Computed values

HISS predicts that GaAlBAs3 [Imm2] has a calculated smallest direct gap of 1.778 eV and a hole mass (harmonic mean over directions) of 0.222 m_e. rev-vdW-DF2 predicts that Hf2VSe6 [R-3] has a density of states within about 0.4 eV of the Fermi level of 0.458 states/eV per atom, a spin polarisation near the Fermi level of 68.24 % and a largest spin moment on one atom of 1.258 μB. r2SCAN+rVV10 gives Y4Hf2ZrO12 [P1] (remark: doubtful: it includes the strain energy of another functional's geometry) an energy of mixing from Y4Zr3O12 and Y4Hf3O12 in the P-1 structure of -1.705 meV/atom. r2SCAN+D3(BJ)-ATM gives BaRhGe3 [I4mm] a density of states within about 0.2 eV of the Fermi level of 0.370 states/eV per atom. r2SCAN+SOC gives silicon-site germanium (8-fold site) in Nb5Si4 [P6_3/mcm] (substituted fraction x = 1/16) a density of states within about 0.4 eV of the Fermi level of 0.508 states/eV per atom. DFT-r2SCAN predicts that a (11-20)-oriented Hf3ZrBi2As2 surface [P3m1] (3.9 Å slab) has a mean distance to the nearest neighbour of 2.702 Å, a distance between the film's outermost nuclei of 3.503 Å and a shortest distance between two atoms of 2.610 Å. DFT-PBEsol gives C substituting for Si in Ti5Si3 [P63/mcm] (8.33% C) a density of states within about 0.4 eV of the Fermi level of 0.704 states/eV per atom. DFT-HSE06 predicts that lead-site rhenium in beta-lead(II) oxide [Pbcm] (substituted fraction x = 1/16) (remark: doubtful) has a calculated widest gap near the Fermi level of 0.790 eV. When undoped PbO (massicot, Pbcm) is measured, the band gap is 2.8 eV. DFT (LDA) predicts that a neutral Al vacancy (site 1 of 3) in InAlSb2 [Pm] (48-atom cell) has a calculated widest gap near the Fermi level of 0.498 eV and a calculated gap between filled and empty levels of 0.000 eV. DFT-r2SCAN gives a neutral oxygen vacancy defect (4-fold site) in Sc6NbO12 [R-3] (38-atom supercell) a mean outward shift of the defect site's first shell of neighbours of 0.245 Å and a largest shift of a host atom of 0.419 Å. DFT-HSE06 predicts that a (10-10)-oriented BaNiGa2 surface [R-3m] (6.0 Å slab) has a work function of 3.16 eV. BEEF-vdW predicts that U3Au3Sn4 [I-43d] (remark: not the ground state) has a largest spin moment on one atom of 2.098 μB. DFT-r2SCAN gives Mg4La4N4S3O [Cm] an electron effective mass of 0.45 electron masses. DFT-r2SCAN gives CaCuBi [P6_3mc] (remark: doubtful: it relaxed to a cell whose proportions differ from the given one's by over 8%) a lowest optical phonon at the zone centre (negative if imaginary) of 20.22 cm⁻¹. DFT-HSE06 predicts that the (101) surface of LaNi4Ge2 [I4/mcm] (10.5 Å film) has a calculated band gap of 0.00 eV. DFT-r2SCAN predicts that a neutral ruthenium vacancy defect in Y3Ru2Al9 [Immm] (28-atom supercell) has a density of states within about 0.4 eV of the Fermi level of 0.397 states/eV per atom. SCAN gives an isolated sheet of W2SnS4Se2 (remark: doubtful) an electron affinity of 5.21 eV. DFT-r2SCAN predicts that a sheet of C [P6/mmm] (4 layers) (remark: doubtful) has a work function of 4.30 eV. When C (graphene, P63/mmc) is measured, the work function is 4.34 eV (monolayer, film). r2SCAN+D4 gives tellurium trioxide (TeO3) [R-3c] a volume of 11.4 Å³ per atom. As measured, it has a volume of 11.27 Å³/atom (diffraction). HSEsol gives NaICl2 [P6_3/mmc] a calculated band gap of 2.52 eV. DFT-HSE06 predicts that a (0 1 0)-oriented ZrCoGe surface [Pnma] (7.8 Å slab) has a density of states within about 0.2 eV of the Fermi level of 0.497 states/eV per atom. DFT-PBEsol gives P substituting for S (site 1 of 2) in a sheet of Mo2S2SeTe (1 in 12) (remark: doubtful) a work function of 5.12 eV. r2SCAN+D3(BJ)-ATM predicts that a (0 1 0)-oriented Nb2IrPdSi2 surface [Pmc2_1] (14.6 Å slab) has a surface energy of 3.10 J/m². PET-OMAD-S (machine-learned potential) predicts that Y2HfN3 [I4/mmm] has a volume of 13.2 Å³ per atom. r2SCAN+SOC gives a neutral Y-on-Al antisite in YCu3Al2 [P6/mmm] (54-atom cell, from the pure elements) (remark: doubtful: it includes the strain energy of another functional's geometry) a formation energy of 1.95 eV. DFT-r2SCAN predicts that a (0 1 0)-oriented V5Mn6Ge surface [Cmmm] (6.0 Å slab) (remark: doubtful) has a mean distance to the nearest neighbour of 2.571 Å, a distance between the film's outermost nuclei of 4.367 Å and a shortest distance between two atoms of 2.560 Å. DFT-r2SCAN gives CsRbNa2Cd2O4 [C2] an electron effective mass of 0.34 electron masses. DFT-PBEsol gives CaMgLa2 [P4mm] a density of states within about 0.4 eV of the Fermi level of 1.188 states/eV per atom. DFT-PBEsol predicts that Ba substituting for Rb in Rb2Cu2ZrS4 [P-1] (1 in 6) has a substitution energy of -1.14 eV. WC gives germanium-site arsenic in Y4SiGeS2 [I-4m2] (substituted fraction x = 1/4) a density of states within about 0.4 eV of the Fermi level of 0.208 states/eV per atom. DFT-HSE06 predicts that a neutral N vacancy in CaLa2SbN [P4/mmm] (40-atom cell, from the pure elements) (remark: doubtful: it includes the strain energy of another functional's geometry) has a formation energy of 3.46 eV. N12 gives Ti3Al2 [C2/m] a magnetic moment of 0.00 μB per atom.